First-principles data

formula & symmetry & system & theory & remark & result & observed \\
\hline
Ge₃La₅ & P6₃/mcm, #193 & compare: mixture & PBEsol & - & volume V from the PBE functional revised for solids (PBEsol) 29.13 Å^3/atom; energy of formation ΔEf (GGA-PBEsol) -0.693 eV atom⁻¹; largest atomic magnetic moment calculated with the PBEsol functional 0.00 μ_B & - \\
BiFMg₁₆O₃₁Si₇ & R3m, #160 & compare: mixture & PBEsol & - & volume V from the PBE functional revised for solids (PBEsol) 9.85 Å^3/atom; energy of formation ΔEf (GGA-PBEsol) -2.754 eV atom⁻¹ & - \\
Ba₉Ge₃N₁₀ & P6₃/m, #176 & compare: mixture & PBEsol & - & volume V from the PBE functional revised for solids (PBEsol) 21.08 Å^3/atom; energy of formation ΔEf (GGA-PBEsol) -0.590 eV atom⁻¹ & - \\
BiO₁₂Ta₃Zn₂ & P4̄2₁m, #113 & compare: mixture & PBEsol & - & volume V from the PBE functional revised for solids (PBEsol) 11.80 Å^3/atom; energy of formation ΔEf (GGA-PBEsol) -2.169 eV atom⁻¹ & - \\
BiSI & P-3m1 & compare: structure & PBEsol & - & volume V from the PBE functional revised for solids (PBEsol) 32.20 Å^3/atom; energy of formation ΔEf (GGA-PBEsol) -0.403 eV atom⁻¹ & BiSI (Pnma): volume = 29.62 Å³/atom (diffraction), formation enthalpy = -120 kJ/mol (at 298 K, by electromotive force measurements) \\
B₆O₁₂W & R3̄, #148 & compare: mixture & PBEsol & - & volume V from the PBE functional revised for solids (PBEsol) 10.84 Å^3/atom; energy of formation ΔEf (GGA-PBEsol) -2.333 eV atom⁻¹ & - \\
GaHf₄N₂PbTl & Pmn2₁, #31 & compare: mixture & PBEsol & - & volume V from the PBE functional revised for solids (PBEsol) 17.34 Å^3/atom; energy of formation ΔEf (GGA-PBEsol) -0.953 eV atom⁻¹ & - \\
FePSc & Pnma, #62 & compare: mixture & PBEsol & - & volume V from the PBE functional revised for solids (PBEsol) 13.25 Å^3/atom; energy of formation ΔEf (GGA-PBEsol) -1.164 eV atom⁻¹; largest atomic magnetic moment calculated with the PBEsol functional 0.00 μ_B & - \\
ErCo3Si2 & Imma & compare: mixture & PBEsol & 4f levels left out & volume V from the PBE functional revised for solids (PBEsol) 12.98 Å^3/atom; energy of formation ΔEf (GGA-PBEsol) -0.804 eV atom⁻¹ & - \\
Sn₂Ta₆W₅ & P4/mmm, #123 & compare: mixture & PBEsol & - & volume V from the PBE functional revised for solids (PBEsol) 17.94 Å^3/atom; energy of formation ΔEf (GGA-PBEsol) -0.066 eV atom⁻¹ & - \\
BOTi₂ & Cmcm, #63 & compare: mixture & PBEsol & - & volume V from the PBE functional revised for solids (PBEsol) 9.80 Å^3/atom; energy of formation ΔEf (GGA-PBEsol) -1.782 eV atom⁻¹; largest atomic magnetic moment calculated with the PBEsol functional 0.00 μ_B & - \\
CuMg₂Ni₃ & R3̄m, #166 & compare: elements & PBEsol & - & volume V from the PBE functional revised for solids (PBEsol) 12.98 Å^3/atom; energy of formation ΔEf (GGA-PBEsol) -0.172 eV atom⁻¹ & - \\
BaIrMg & P4/nmm, #129 & compare: mixture & PBEsol & - & volume V from the PBE functional revised for solids (PBEsol) 24.23 Å^3/atom; energy of formation ΔEf (GGA-PBEsol) -0.173 eV atom⁻¹ & - \\
N₂₀Sc₄Ti₁₅W & P4/m, #83 & compare: mixture & PBEsol & - & volume V from the PBE functional revised for solids (PBEsol) 9.63 Å^3/atom; energy of formation ΔEf (GGA-PBEsol) -1.855 eV atom⁻¹ & - \\
NaO₄Ti₅ & P3̄m1, #164 & compare: mixture & PBEsol & - & volume V from the PBE functional revised for solids (PBEsol) 11.26 Å^3/atom; energy of formation ΔEf (GGA-PBEsol) -2.145 eV atom⁻¹ & - \\
Sm3Y2Pt2Bi & I-42m & compare: mixture & PBEsol & 4f levels left out & volume V from the PBE functional revised for solids (PBEsol) 26.12 Å^3/atom; energy of formation ΔEf (GGA-PBEsol) -0.894 eV atom⁻¹ & - \\
S₈V₅ & C2/m, #12 & compare: elements & PBEsol & - & volume V from the PBE functional revised for solids (PBEsol) 15.45 Å^3/atom; energy of formation ΔEf (GGA-PBEsol) -1.051 eV atom⁻¹; largest atomic magnetic moment calculated with the PBEsol functional 1.24 μ_B & - \\
Ga₂NiY & Cmcm, #63 & compare: structure & PBEsol & - & volume V from the PBE functional revised for solids (PBEsol) 16.70 Å^3/atom; energy of formation ΔEf (GGA-PBEsol) -0.704 eV atom⁻¹ & volume = 17.18 Å³/atom (diffraction) \\
Ca₃Cu₃Hf₈SrTe₆Y₂ & I4/mmm, #139 & compare: mixture & PBEsol & - & volume V from the PBE functional revised for solids (PBEsol) 24.75 Å^3/atom; energy of formation ΔEf (GGA-PBEsol) -0.861 eV atom⁻¹ & - \\
BaIn₇Sc₆Te₁₄ & R3̄, #148 & compare: mixture & PBEsol & - & volume V from the PBE functional revised for solids (PBEsol) 30.08 Å^3/atom; energy of formation ΔEf (GGA-PBEsol) -0.841 eV atom⁻¹ & - \\
Fe₄SiSnTi₂ & P4/mmm, #123 & compare: mixture & PBEsol & - & volume V from the PBE functional revised for solids (PBEsol) 12.19 Å^3/atom; energy of formation ΔEf (GGA-PBEsol) -0.518 eV atom⁻¹; largest atomic magnetic moment calculated with the PBEsol functional 0.00 μ_B & - \\
defect pyrochlore O₁₃Pb₄Ru₄ & - & compare: elements & PBEsol & - & volume V from the PBE functional revised for solids (PBEsol) 12.65 Å^3/atom; energy of formation ΔEf (GGA-PBEsol) -1.169 eV atom⁻¹; largest atomic magnetic moment calculated with the PBEsol functional 0.00 μ_B & - \\
AlLa₃ & Pm3̄m, #221 & compare: structure & PBEsol & - & volume V from the PBE functional revised for solids (PBEsol) 29.12 Å^3/atom; energy of formation ΔEf (GGA-PBEsol) -0.195 eV atom⁻¹ & - \\
Ba₄Cs₂CuGe₄Si₂₅Zn₄ & I4̄, #82 & compare: mixture & PBEsol & - & volume V from the PBE functional revised for solids (PBEsol) 21.19 Å^3/atom; energy of formation ΔEf (GGA-PBEsol) -0.215 eV atom⁻¹ & - \\